GGA-PBEsol gives tetragonal BiGd4SbS4 (P4/mmm) an energy of formation of -1.4 eV per atom.
OFR2 gives tetragonal RuGe2 (P4/mmm) (using the RuSi2 cell parameters) (remark: doubtful) a mean Fermi velocity of 3.889 10⁵ m/s.
optB88-vdW gives NaCaIrH6 (P42/mmc) an energy of formation of -0.7 eV per atom.
HSE gives AgSe (I4/m) (-1.2% uniaxial strain along [001]) a density of states within about 0.2 eV of the Fermi level of 0.274 states/eV per atom.
AM05 predicts that chalcopyrite SnCdAs2 (ε_biax = -1.5% in the (001) plane) has a volume of 28 Å³ per atom.
PET-MAD-S 1.6 (machine-learned potential) predicts that rhombohedral Pd2LaIn (R-3m) has a volume of 22 Å³ per atom. As measured, Pd2LaIn (P63/mmc) has a volume of 21.84 Å³/atom (293 K, diffraction).
r2SCAN+rVV10 predicts that Sc2C (P-3m1) has a density of states within about 0.2 eV of the Fermi level of 0.759 states/eV per atom and a mean Fermi velocity of 2.205 10⁵ m/s.
MACE-MPA-0 (machine-learned potential) predicts that BaMn2F6 (P-31m) has a volume of 18 Å³ per atom.
GGA-PBEsol predicts that post-perovskite Al2O3 (under 1.5 GPa pressure) has a hole mass (harmonic mean over directions) of 1.020 m_e.
r²SCAN gives MgCN2 (R-3m) (-1.5% biaxial strain in the (11-20) plane, other dimensions held) a hole mass (harmonic mean over directions) of 1.159 m_e, an energy relative to the unstrained cell of 5.342 meV/atom and a mean in-plane stress, positive in tension of -5.434 GPa.
r²SCAN predicts that Mn2Co3Au3 (Pmmm) has a density of states within about 0.2 eV of the Fermi level of 0.452 states/eV per atom, a spin polarisation near the Fermi level of -44.67 %, a shear modulus (Hill average) of 59.94 GPa, a Young's modulus (Hill average) of 157.7 GPa, a largest spin moment on one atom of 3.943 μB and a Poisson's ratio (Hill average) of 0.316.
GGA-PBEsol predicts that tetragonal PbRuBa2S6 (P4/mmm) (under 1 GPa pressure) has a density of states within about 0.2 eV of the Fermi level of 0.559 states/eV per atom and a largest spin moment on one atom of 1.714 μB.
GGA-PBEsol gives tetragonal Zn2CdMg2O5 (I-4m2) a mean electron mass of 0.21 electron masses.
MACE-MPA-0 (machine-learned potential) gives Pt2Ni3Ge4 (P3m1) a shear modulus (Hill average) of 44.78 GPa, a Young's modulus (Hill average) of 121.5 GPa, an elastic constant C11 of 195.1 GPa, an elastic constant C12 of 123.1 GPa, an elastic constant C13 of 98.27 GPa and an elastic constant C33 of 239.8 GPa.
r2SCAN+rVV10 predicts that Cr6SnP (Pm-3) has a density of states within about 0.2 eV of the Fermi level of 0.745 states/eV per atom.
AM05 gives tetragonal Cr4BC (I422) (under biaxial strain of +1.6% in the (001) plane, other dimensions fixed) a density of states within about 0.2 eV of the Fermi level of 0.883 states/eV per atom.
GGA-PBEsol gives orthorhombic Ni3Pt2CoFe2 (Pmmm) (under 4 GPa pressure) a net moment of 1.3 μB per atom.
r²SCAN gives hexagonal Co5Ca (P6/mmm) a lattice constant a of 5.044 Å, a lattice constant c of 3.825 Å, a density of 6.595 g/cm³ and a mean distance to the nearest neighbour of 2.488 Å.
MACE-MPA-0 (machine-learned potential) gives triclinic Os9O10 (P-1) a shear modulus (Hill average) of 52.73 GPa, a Young's modulus (Hill average) of 143.0 GPa, a Poisson's ratio (Hill average) of 0.356, a longitudinal speed of sound in a polycrystal of 4.136 km/s, a transverse speed of sound in a polycrystal of 1.958 km/s and an elastic Debye temperature of 287.3 K.
r²SCAN gives tetragonal Al5Cu2Ni2Pt (P4mm) a density of 7.489 g/cm³, a mean distance to the nearest neighbour of 2.524 Å, a lattice constant a of 2.925 Å, a lattice constant c of 14.88 Å and a mean distance from the Pt site to its 8 nearest neighbours of 2.643 Å.
PET-OMat-S (machine-learned potential) predicts that Al2Si2O7 (Fd-3m) (on the lattice of Sc2Si2O7) has a lowest optical phonon at the zone centre (negative if imaginary) of -234.0 cm⁻¹.
r²SCAN predicts that orthorhombic Zn3Au5PdMg3 (Imm2) (+1.5% [100] uniaxial strain) has a computed band gap of 0.0 eV.
HSE predicts that orthorhombic Ag2Te2O7 (Imma) (remark: doubtful) has a computed band gap of 0.6 eV.
HSE gives tetragonal AlW2Nb (P4/mmm) (ordered P4/mmm structure with 33% unlike-atom pairs) a density of states within about 0.4 eV of the Fermi level of 0.517 states/eV per atom.